Computed values

[SevenNet-0 (machine-learned potential)] C15 Co₂Zr, -1.6% uniaxial strain parallel to [001]: strain energy E_s = 1.186 meV/atom, uniaxial stress (tension positive) = -1.738 GPa
[DFT-LDA] monoclinic Au₄CaSr₃As₄ [#12]: calculated band gap E_g = 0.00 eV
[GAM] orthorhombic Mg₄SeTe₃ [#65]: calculated band gap E_g = 0.18 eV
[DFT (PBEsol)] monoclinic AlAgMgTe₃ [#8]: mean atomic volume = 31.1 Å^3/atom
[r2SCAN+rVV10] orthorhombic V₂CN [#38]: ΔE_f = -0.67 eV/atom
[DFT (PBEsol)] orthorhombic Pb₃TeO₄I₂ [#38]: ΔE_f = -1.12 eV/atom
[PET-OMAD-S (machine-learned potential)] Al5Bi2As2Sb [R3m]: min. optical phonon freq. at Γ (imag. as negative) = 27.51 1/cm
[HSE12] monoclinic Rb₅CsCl₂Br₄ [#12]: longitudinal wave velocity of the polycrystalline aggregate = 2.639 km s⁻¹, v_t (polycrystal) = 1.468 km s⁻¹, θ_D from elastic constants = 140.7 K
[rMS-RPBEl] orthorhombic FeTiNb [#74] (remark: doubtful: it relaxed to a cell whose proportions differ from the given one's by over 8%): DOS within ~0.2 eV of E_F = 0.839 states/eV per atom, spin polarization ratio near the Fermi energy = 6.25 %, largest on-site spin moment = 0.939 μ_B
[DFT-LDA] hexagonal MoHgN₂ [#186]: DOS within ~0.2 eV of E_F = 0.213 states/eV per atom
[r2SCAN meta-GGA] trigonal PbLaSbO₆ [#149], +2% (11-20) biaxial strain (remark: without LO-TO splitting): highest-frequency Γ mode without LO–TO splitting = 645 1/cm
[DFT (PBEsol)] orthorhombic Cd₃MnO₄ [#47]: magnetic moment per atom = 0.00 μB per atom
[evGW0@PBEsol] trigonal Sr₂NH [#164], lattice parameters set to Ba₂NH values: calculated band gap E_g = 2.61 eV
[DFT-LDA] cubic InBa₃O [#221]: min. optical phonon freq. at Γ (imag. as negative) = 31.77 1/cm
[r2SCAN meta-GGA] triclinic PbAgF₆ [#2] (remark: doubtful: it relaxed to a cell whose proportions differ from the given one's by over 8%): DOS within ~0.2 eV of E_F = 0.528 states/eV per atom
[MACE-MPA-0 (machine-learned potential)] Mg2Cu3Bi [R-3m]: G_VRH = 19.93 GPa, aggregate Young's modulus Y (VRH) = 53.34 GPa, elastic tensor component C11 = 113.3 GPa, elastic tensor component C12 = 54.13 GPa, elastic tensor component C13 = 38.53 GPa, elastic tensor component C33 = 53.24 GPa
[MACE-MPA-0 (machine-learned potential)] rhombohedral BiMgO₃ [#148], -1% (10-10) biaxial strain: strain energy E_s = 1.932 meV/atom, direction-averaged in-plane stress σ_ip (positive for tension) = -2.235 GPa
[r2SCAN+D3(BJ)] CaY2SnO6 [R3] (remark: without LO-TO splitting): highest-frequency Γ mode without LO–TO splitting = 610 1/cm
[DFT (PBEsol)] monoclinic BiCrO₄ [#15] (remark: doubtful: it relaxed to a cell whose proportions differ from the given one's by over 8%): calculated band gap E_g = 0.00 eV
[HSE06 hybrid DFT] triclinic Hg₃Cd₃S₂Se₄ [#1]: mean atomic volume = 28.0 Å^3/atom
[HISS] Fe3Si [Fm-3m], -0.8% uniaxial strain along [001] (remark: doubtful): mean atomic volume = 12.3 Å^3/atom; vs experimental value: unstrained Fe3Si (Fm-3m): volume = 11.34 Å³/atom (diffraction)
[PET-OMat-S (machine-learned potential)] rhombohedral Al₃In₂As₃P₂ [#160] (remark: without LO-TO splitting): highest-frequency Γ mode without LO–TO splitting = 436 1/cm
[HSE06 hybrid DFT] monoclinic Zn₃Sr₂BaO₆ [#5]: mean atomic volume = 15.8 Å^3/atom
[r2SCAN meta-GGA] monoclinic NbTiC [#8]: average bond length from Nb to its 3 closest atoms = 2.177 Å, average bond length from Ti to its 3 closest atoms = 2.140 Å
[r2SCAN+D3(BJ)] triclinic CuC₂N₂Se₂ [#2]: ρ_calc = 3.500 g cm⁻³, mean nearest-neighbour distance = 1.442 Å, cell parameter a = 4.012 Å, b lattice parameter = 5.570 Å, c lattice constant = 6.204 Å, first-shell ⟨d⟩ at the Se site = 1.783 Å
[r2SCAN meta-GGA] trigonal SrLi₂O₂ [#164]: hole eff. mass (directional harmonic avg.) = 1.125 m_0
[DFT (PBEsol)] hexagonal Cu₂Ni₃La [#191]: DOS within ~0.4 eV of E_F = 0.674 states/eV per atom
[PET-OMat-S (machine-learned potential)] orthorhombic In₂BAl₂Sb₅ [#44]: ΔE_f = 0.06 eV/atom
[PET-MAD-S 1.6 (machine-learned potential)] rhombohedral In₂LaRbI₆ [#146]: G_VRH = 2.00 GPa, aggregate Young's modulus Y (VRH) = 5.62 GPa, elastic tensor component C11 = 13.10 GPa, elastic tensor component C12 = 11.07 GPa, elastic tensor component C13 = 7.77 GPa, elastic tensor component C33 = 10.25 GPa
[r2SCAN+rVV10] cubic Co₄NiCu [#216], lattice parameters set to TiNiCo₄ values: DOS within ~0.2 eV of E_F = 0.896 states/eV per atom, spin polarization ratio near the Fermi energy = -69.82 %, largest on-site spin moment = 2.017 μ_B
[HSE06+BSE] MgZnTiSnO6 [R3]: binding energy E_b of the lowest-energy direct exciton = 0.479 eV, lowest bright exciton energy = 4.137 eV, refractive index at 589 nm including excitonic effects = 2.195
[r2SCAN meta-GGA] tetragonal PtMn₂Cr [#123] (remark: doubtful: it relaxed to a cell whose proportions differ from the given one's by over 8%; without LO-TO splitting): highest-frequency Γ mode without LO–TO splitting = 277 1/cm